First-principles data

Cs3HoBr6 [No. 225] (at 1.5 GPa) was studied in DFT-PBEsol, where its max. atomic spin moment ms equals 3.761 μ_B.
tetragonal SrC2 [I4/mmm] was studied in DFT-PBE, where its density equals 3.194 g/cm³, its average distance from each atom to its closest neighbor equals 1.767 Å, its lattice parameter along the a axis equals 4.128 Å, its c equals 6.813 Å and its average distance from the C site to its first coordination shell equals 1.263 Å. In experiments on it, the density is 3.19 g/cm³ (pycnometry) and a = 4.11 Å.
FeCo2Cu [No. 123] was studied in PET-OMat-S (machine-learned potential), where its elastic constant C44 equals 127.6 GPa, its Hill-averaged Poisson ratio equals 0.308, its speed of sound (longitudinal, polycrystalline) equals 5.626 km/s, its transverse sound velocity vt of the polycrystalline aggregate equals 2.965 km/s and its θD from elastic constants equals 439.9 K.
Within DFT (LDA), MgZnP2C2 [No. 25] is found to have a calculated band gap Eg of 0.0 eV.